When tetragonal In1 N4 Sc1 Y2 [P4/mmm, tetragonal] (+3% (001) biaxial strain) is calculated with MACE-MPA-0 (machine-learned potential), the average volume per atom is 14.2 Å³ per atom. We ran PBE0 on orthorhombic Mg2 O4 Si1 [Cmc2<sub>1</sub>, orthorhombic] (under 5 GPa) and found that its average volume per atom is 8.4 Å³ per atom. Experiment gives Mg2 O4 Si1 (Pnma) at ambient pressure a volume of 10.34 Å³/atom (diffraction). We ran LDA on CaPt3B2 [P6/mmm] and found that its average volume per atom is 13.4 Å³ per atom. When rhombohedral Bi1 Br6 Fr1 [R-3, rhombohedral] (+1.5% (11-20) biaxial strain) is calculated with PBE0-1/3+SOC, the average volume per atom is 41.0 Å³ per atom. We ran HSE06 on tetragonal Ag1 Pt1 W1 [P4/nmm, tetragonal] and found that its average volume per atom is 16.0 Å³ per atom. We ran MACE-MPA-0+D3(BJ) (machine-learned potential) on MgCd2S3 [P-3m1] and found that its average volume per atom is 19.1 Å³ per atom. We ran PBEsol on monoclinic Al3 As4 Ga2 In1 Sb2 [Cm, monoclinic] and found that its average volume per atom is 25.6 Å³ per atom. We ran r2SCAN on LaInSeS [Pm] and found that its average volume per atom is 25.7 Å³ per atom.